Simulation summary

Sr5Se4Te in I4/m, (100) surface, 5.0 Å film by HSE => mean distance to the nearest neighbour 3.009 Å, distance between the film's outermost nuclei 4.680 Å, shortest distance between two atoms 2.968 Å
rutile F$_{2}$Mg in P4$_{2}$/mnm, #136 by PBE0 => calculated band gap 10.16 eV; vs measured: band gap = 12.2 eV
SrSi2-type BaSi$_{2}$, Cr$_{\mathrm{Si}}$, on 1 of 16 sublattice sites by TM (remark: doubtful) => net spin moment of the cell 4.041 μB
CoMg3In in P4/mmm by mBEEF => density of states within about 0.4 eV of the Fermi level 0.506 states/eV per atom
CsPH in P1 by HSE => lattice constant a 5.565 Å, lattice constant b 6.578 Å, lattice constant c 6.570 Å
Cu$_{2}$FeMnTe$_{4}$ in P$\bar{4}$2m, #111 by MACE-MPA-0 (machine-learned potential) (remark: not the ground state) => bulk modulus 21 GPa
BaGe$_{2}$Mn$_{2}$ in I4/mmm, #139 by GGA-PBEsol => lattice constant a 4.025 Å, lattice constant c 12.45 Å, density 6.464 g/cm³, mean distance to the nearest neighbour 2.591 Å, shortest distance between two atoms 2.394 Å; vs measured: a = 4.473, c = 10.98 Å (270 K, neutron powder diffraction)
Au$_{4}$Ga$_{2}$Mg$_{2}$Sr$_{3}$ in P$\bar{3}$m1, #164, V$_{\mathrm{Au}}^{0}$ (4-fold site), 33 atoms/cell by r2SCAN+D3(BJ)+SOC => density of states within about 0.4 eV of the Fermi level 0.513 states/eV per atom